DFT results

Crystal, Symmetry, Case, Functional, Remark, Volume per atom [Å^3/atom], lab value
rhombohedral tetraaluminium tricarbide, -, +1.5% biaxial strain in the (0001) plane, WC, -, 11.9, unstrained Al4C3 (R-3m): volume = 11.42 Å³/atom (diffraction)
KLaTi2O6, No. 38, -0.5% biaxial strain in the (001) plane, PET-OMAD-S (machine-learned potential), -, 11.9, -
GeSiC2, No. 160, -, r2SCAN, -, 11.2, -
InGaN2, No. 156, -, PBEsol, -, 13.4, -
MnFeO3, No. 161, -, PBEsol, not the ground state, 9.5, -
Ga2SeS, No. 187, P-6m2 order with 33% unlike pairs, PBE+D3(BJ), -, 23.1, -
V2SiC, P4/mmm, -, r2SCAN, -, 11.6, -
CoNiAl2, Cmcm, -1% biaxial strain in the (001) plane, PBE, -, 11.7, -
TaIrAl2, No. 119, +2.4% uniaxial strain along [110], MACE-MPA-0 (machine-learned potential), -, 15.5, -
VAl5, No. 167, -1% biaxial strain in the (0001) plane, PET-MAD-S 1.6 (machine-learned potential), -, 14.7, -
cubic perovskite lead metastannate, -, -2% uniaxial strain along [001], PBEsol, -, 13.4, unstrained PbSnO3 (Fd-3m): volume = 15.39 Å³/atom (diffraction)
Sc2Ru3Cu3C2, No. 47, -, PET-MAD-S 1.6 (machine-learned potential), -, 13.0, -
ω-titanium, -, -, LDA, -, 15.9, Ti (P63/mmc): volume = 17.66 Å³/atom (diffraction)
In3As2Sb, No. 119, -, LDA, -, 29.6, -
Dy4MnS7, No. 8, -, PBE, -, 22.0, -
V3PtB3, No. 63, -, PBE, -, 10.3, -
HfNiSi2, No. 31, -1.5% uniaxial strain along [100], MACE-MPA-0 (machine-learned potential), -, 14.0, -
Al2Se2Te, No. 160, -, PBE+D3(BJ), -, 22.7, -
Hf5Nb3, Pm, at 5 GPa, LDA, -, 18.8, -
PbSnSeTe, No. 123, -1% biaxial strain in the (001) plane, PBEsol, -, 29.5, -
Co2Al5, No. 12, -, PET-OMAD-S (machine-learned potential), -, 13.4, Co2Al5 (P63/mmc): volume = 13.67 Å³/atom (diffraction)
FeCoNi2, No. 164, -, EAM (force field), -, 11.1, -
IrMoO5, No. 38, -, PBE, -, 13.2, -
PtPd2CoSi4, No. 6, -, LDA, -, 13.6, -
PdBrI, R3m, -, rev-vdW-DF2, -, 26.2, -
PbZnS2, No. 156, -, rev-vdW-DF2, -, 26.1, -
KLaZr2O6, I-42m, +4.5% biaxial strain in the (100) plane, MACE-MPA-0 (machine-learned potential), -, 14.9, -
Hf3Zr2N5, No. 12, +1.5% biaxial strain in the (001) plane, PBE, -, 12.1, -
Al5P2As2Sb, I-4m2, -, GFN1-xTB (tight binding), -, 22.1, -
CuIn4, No. 139, -, PBE, -, 23.6, -
β-cobalt metal, -, started as fcc, PBEsol, -, 10.4, volume = 11.17 Å³/atom (diffraction)
Ga4P3Sb, No. 38, +1% uniaxial strain along [100], RPBE, -, 24.3, -